Computed values

Compound, Space group, Case, Theory, Remark, Result, observed
CuO, P42/mmc, "Ga substituting for Cu, 1 in 16", r2SCAN+rVV10, "doubtful: the cells may be in different spin or electronic states, so their differences needn't come from the stated change", density of states within about 0.4 eV of the Fermi energy 0.564 states/eV per atom, -
TaTi₂Fe, "Ama2, orthorhombic", -, DFT-LDA, -, density of states within about 0.4 eV of the Fermi energy 1.141 states/eV per atom, -
La₂NiZn₃, "Pmm2, orthorhombic", -, HSE, -, density of states within about 0.4 eV of the Fermi energy 0.651 states/eV per atom, -
Lu6AsS4, Cmcm, -, r2SCAN+rVV10, -, density of states within about 0.4 eV of the Fermi energy 0.469 states/eV per atom, -
TaNb₂Rh₃, "P4/mmm, tetragonal", -, HSE, -, density of states within about 0.4 eV of the Fermi energy 0.651 states/eV per atom, -
Cu₃BiS₄, "Pmn2₁, orthorhombic", "Bi-site Sb, site fraction 1/4", r²SCAN, -, density of states within about 0.4 eV of the Fermi energy 0.563 states/eV per atom, -
Ni₃N, "P6₃22, hexagonal", -, r2SCAN+rVV10, -, density of states within about 0.4 eV of the Fermi energy 0.652 states/eV per atom, -
AlB2-type ScB₂, -, "Sc-site Pb, site fraction 1/8", optB88-vdW, -, density of states within about 0.4 eV of the Fermi energy 0.317 states/eV per atom, -
Pt₂B, "P6₃/mmc, hexagonal", "B-site Br, site fraction 1/8", optB86b-vdW, -, density of states within about 0.4 eV of the Fermi energy 0.453 states/eV per atom, -
Ca5Pd2Ge, Fmmm, "Ni substituting for Pd, 1 in 8", r²SCAN, -, density of states within about 0.4 eV of the Fermi energy 0.499 states/eV per atom, -
Ba₂SnPbOs₂O₁₂, "C2, monoclinic", -, GGA-PBEsol, -, density of states within about 0.4 eV of the Fermi energy 0.483 states/eV per atom; alloy formation enthalpy from the P312 parent compounds BaPbOsO₆ and BaSnOsO₆ 0.556 meV atom⁻¹, -
hexagonal Ni₃Sn, -, "Sn-site Y, site fraction 1/6", vdW-DF3-opt2, -, density of states within about 0.4 eV of the Fermi energy 0.840 states/eV per atom, -
Zr₅ZnSn₃, "P6₃/mcm, hexagonal", "Zn-site Ag, site fraction 1/4", GGA-PBEsol, -, density of states within about 0.4 eV of the Fermi energy 0.722 states/eV per atom, -
Pt5Cu3, R-3m, -, WC, -, density of states within about 0.4 eV of the Fermi energy 0.775 states/eV per atom, -
Rh₄Zn₂SnSi, "P4/mmm, tetragonal", "Sn-site Sb, site fraction 1/4", GGA-PBEsol, -, density of states within about 0.4 eV of the Fermi energy 0.327 states/eV per atom, -
TiMo₃N₄, "P6₃/mmc, hexagonal", "N-site O (next to 6 Mo), site fraction 1/16", rVV10, -, density of states within about 0.4 eV of the Fermi energy 0.477 states/eV per atom, -
PbO2, Pnma, "Na substituting for Pb, 1 in 8", r2SCAN+SOC, -, density of states within about 0.4 eV of the Fermi energy 0.926 states/eV per atom, -
Mo2CrPtN, P4/mmm, "neutral N vacancy, 30-atom cell", r²SCAN, doubtful, density of states within about 0.4 eV of the Fermi energy 0.721 states/eV per atom; spin polarization near the Fermi level -9.34 %; net magnetic moment of the simulation cell (spin only) 5.793 Bohr magnetons; maximum atom-resolved spin moment 2.240 Bohr magnetons, -
quadruple perovskite LaCr₄Cu₃O₁₂, -, -, r²SCAN, doubtful, density of states within about 0.4 eV of the Fermi energy 0.331 states/eV per atom; spin polarization near the Fermi level 64.88 %; maximum atom-resolved spin moment 2.020 Bohr magnetons, "ordered moment = 1.6 μB (for Cr, 5 K, neutron powder diffraction)"
Mn2Al, Fmmm, -, rSCAN, -, density of states within about 0.4 eV of the Fermi energy 0.777 states/eV per atom, -
Hf₂WTiC₄, "R3m, rhombohedral", "neutral C monovacancy (next to 3 Hf and 3 Ti), 32 atoms/cell", r2SCAN+SOC, -, density of states within about 0.4 eV of the Fermi energy 0.253 states/eV per atom, -
VPdNi4, F-43m, "neutral N interstitial, 24-atom cell", HISS, -, density of states within about 0.4 eV of the Fermi energy 0.528 states/eV per atom, -
BaPtBi, P-6m2, -, rVV10, -, density of states within about 0.4 eV of the Fermi energy 0.675 states/eV per atom, -
Zr3Pd2In, P4/mmm, "Ag substituting for In, 1 in 4", r²SCAN, -, density of states within about 0.4 eV of the Fermi energy 0.928 states/eV per atom, -